First-principles data

MgSnZnO3 (space group P4mm) by DFT-LDA -> formation energy -1.61 eV per atom
MgSnO2 (space group P4mm) by r2SCAN+D3(BJ) -> lattice constant a 3.815 Å, lattice constant c 4.735 Å, density 4.218 g/cm³, mean distance to the nearest neighbour 2.035 Å
Ba2HfO4 (space group I4/mmm), at 4 GPa by PET-OMAD-S (machine-learned potential) -> shear modulus (Hill average) 63.20 GPa, Young's modulus (Hill average) 164.0 GPa, elastic constant C11 265.8 GPa, elastic constant C12 66.73 GPa, elastic constant C13 79.60 GPa, elastic constant C33 232.1 GPa
CuInF2Cl2 (space group P4mm) by DFT-LDA (remark: doubtful: it relaxed to a cell whose proportions differ from the given one's by over 8%) -> density of states within about 0.2 eV of the Fermi level 0.253 states/eV per atom
VSnPtSe6 (space group P3m1), -1% biaxial strain in the (0001) plane by rev-vdW-DF2 -> volume 22.3 Å³ per atom
CrNbO4 (space group Cmmm), +1.5% uniaxial strain along [010] by DFT (PBE) -> density of states within about 0.2 eV of the Fermi level 0.166 states/eV per atom, spin polarisation near the Fermi level 92.82 %, largest spin moment on one atom 2.327 μB, energy relative to the unstrained cell 2.412 meV/atom, uniaxial stress, positive in tension 4.552 GPa
ZrSnSSe3 (space group P3m1) by r2SCAN+D3(BJ) -> hole mass (harmonic mean over directions) 0.970 m_e
Ga4N (space group Pm-3m), on the lattice of Fe4N by DFT (PBE) -> density of states within about 0.2 eV of the Fermi level 0.344 states/eV per atom
HfSSe, free-standing 2D crystal, +0.75% biaxial strain in its plane by DFT (PBE) -> mean electron effective mass 0.40 electron masses
Al2BP3 (space group C2221), C2221 order by DFT (PBEsol) -> formation energy -0.40 eV per atom
Bi3SbTe6 (space group R3m), -1.6% biaxial strain in the (0001) plane by PBE+D3(BJ) -> volume 32.6 Å³ per atom
MnFe2PdNi2 (space group Cm), +2.4% biaxial strain in the (001) plane, other dimensions held by DFT (PBEsol) -> density of states within about 0.2 eV of the Fermi level 0.747 states/eV per atom, spin polarisation near the Fermi level -40.99 %, largest spin moment on one atom 3.407 μB, mean in-plane stress, positive in tension 8.886 GPa
Cu2O (space group Pn-3m), +2.4% biaxial strain in the (001) plane, other dimensions held by rigid-ion Morse (force field) -> lowest optical phonon at the zone centre (negative if imaginary) 55.60 cm⁻¹
Pd6SiGe2 (space group P3), +2.4% biaxial strain in the (0001) plane by MACE-MPA-0 (machine-learned potential) -> volume 15.3 Å³ per atom
Zn2GaSc3O8 (space group R-3m) by DFT (PBEsol) -> elastic constant C13 103.0 GPa, elastic constant C33 277.1 GPa, elastic constant C44 62.37 GPa, Poisson's ratio (Hill average) 0.307, longitudinal speed of sound in a polycrystal 7.401 km/s, transverse speed of sound in a polycrystal 3.903 km/s
CsCl-type NiAl, +1.6% biaxial strain in the (110) plane by DFT (PBEsol) -> volume 12.0 Å³ per atom [experimental value: unstrained NiAl (Pm-3m): volume = 11.96 Å³/atom (diffraction)]
Sc3B5N8 (space group P3m1) by r2SCAN+D3(BJ) -> density 3.115 g/cm³, mean distance to the nearest neighbour 1.756 Å, lattice constant a 2.670 Å, lattice constant c 25.99 Å, mean distance from the Sc site to its first shell of neighbours 2.097 Å
ordered Hf0.5Zr0.5O2 (space group P-4m2), +2.4% uniaxial strain along [001], other dimensions held by HSE06@PBE -> calculated band gap 6.36 eV
Pt3Fe (space group Pm-3m), on the lattice of Ni3Fe by MACE-MPA-0 (machine-learned potential) -> lowest optical phonon at the zone centre (negative if imaginary) 195.2 cm⁻¹
Ti3V2Si3 (space group P63/mcm) by r2SCAN meta-GGA -> lattice constant a 7.314 Å, lattice constant c 4.925 Å, density 4.800 g/cm³, mean distance to the nearest neighbour 2.529 Å, shortest distance from Ti to its first shell of neighbours 2.551 Å, longest distance from Ti to its first shell of neighbours 3.118 Å
SrCaAlTaO6 (space group F-43m) by PET-OMat-S (machine-learned potential) -> volume 11.9 Å³ per atom
InB3N4 (space group P-43m) by GFN1-xTB (tight binding) -> Poisson's ratio (Hill average) 0.287, Vickers hardness (empirical estimate) 18.66 GPa, longitudinal speed of sound in a polycrystal 8.971 km/s, transverse speed of sound in a polycrystal 4.902 km/s, elastic Debye temperature 807.0 K
CoRuNi2 (space group C2/m) by PET-OMat-S (machine-learned potential) -> shear modulus (Hill average) 101.6 GPa, Young's modulus (Hill average) 260.7 GPa, Poisson's ratio (Hill average) 0.283, longitudinal speed of sound in a polycrystal 5.821 km/s, transverse speed of sound in a polycrystal 3.203 km/s, elastic Debye temperature 469.1 K
Na4H3F (space group P4/mmm) by DFT (PBEsol) -> volume 13.3 Å³ per atom
Hf6VSiC4 (space group P-6m2) by PET-OMat-S (machine-learned potential) -> formation energy -0.72 eV per atom
InScO3 (space group P6_3/mmc) by DFT (PBE) -> lowest optical phonon at the zone centre (negative if imaginary) 68.80 cm⁻¹, mean electronic relative permittivity 4.676, long-wavelength refractive index (mean over directions) 2.163
MgZn3SnO6 (space group R3m), -1% uniaxial strain along [1-100] by SevenNet-l3i5 (machine-learned potential) -> volume 12.3 Å³ per atom
SnGeSe2 (space group Pmn21) by rev-vdW-DF2 -> volume 25.3 Å³ per atom
TaSiC2 (space group P-4m2) by DFT (PBE) -> density 7.742 g/cm³, mean distance to the nearest neighbour 1.977 Å, lattice constant a 3.229 Å, lattice constant c 4.793 Å, mean distance from the Ta site to its 4 nearest neighbours 2.086 Å
ordered NiSi0.75Ge0.25 (space group Pm), -2.4% biaxial strain in the (010) plane by DFT-LDA -> density of states within about 0.2 eV of the Fermi level 0.245 states/eV per atom
RuCoInAl (space group P4mm) by optB88-vdW (remark: doubtful: it includes the strain energy of another functional's geometry) -> formation energy -0.18 eV per atom
NbW2C3 (space group P-6m2), P3m1 order with 33% unlike pairs by PET-OMat-S (machine-learned potential) -> formation energy -0.05 eV per atom